Calculated properties

Measurements on Co (P63/mmc) find a volume of 11.08 Å³/atom (diffraction). We ran MACE-MPA-0 (machine-learned potential) on hcp Co [No. 194] and found that its average volume per atom is 10.9 Å³ per atom.
We ran PBE+D4 on Cd₂SSe [No. 156] (biaxial ε∥ = +1.5%, (0001) plane) and found that its lowest Γ-point phonon frequency excluding acoustic modes (imaginary reported as negative) is 31.16 cm^-1.
When BaCoPtAs₂ [No. 119] is calculated with MACE-MPA-0 (machine-learned potential) (remark: not the ground state), the modulus of rigidity (Hill average) is 22.83 GPa, the Hill-averaged Young's modulus is 60.01 GPa, the elastic stiffness c11 is 112.7 GPa, the elastic stiffness c12 is 20.84 GPa, the elastic stiffness c13 is 45.20 GPa and the elastic stiffness c33 is 54.90 GPa.
We ran r²SCAN on D03 Fe3Ga [Fm-3m] (remark: without LO-TO splitting) and found that its ω_max(Γ) is 288 cm^-1.
We ran rev-vdW-DF2 on Sn2SSe [Pmn21] (-2% biaxial strain in the (010) plane) and found that its average volume per atom is 25.4 Å³ per atom.
We ran GGA-PBE on CrAsO₄ [No. 82] and found that its N(E) within ~0.2 eV of EF is 0.668 states/eV per atom, its spin polarization near the Fermi level is 100 % and its largest on-site spin moment is 2.252 μB.
When TiNbRuAl [No. 216] (P = 2.5 GPa) is calculated with GGA-PBE, the average volume per atom is 15.7 Å³ per atom.
We ran GGA-PBEsol on Sr3TiRuO7 [I4mm] (-4.5% biaxial strain in the (110) plane) and found that its lattice parameter a is 3.856 Å, its lattice parameter c is 19.46 Å, its mass density is 6.032 g cm⁻³, its mean nearest-neighbour distance is 2.041 Å, its shortest center-to-vertex distance in the O coordination polyhedron is 1.889 Å and its first-shell O bond distance (max.) is 1.969 Å.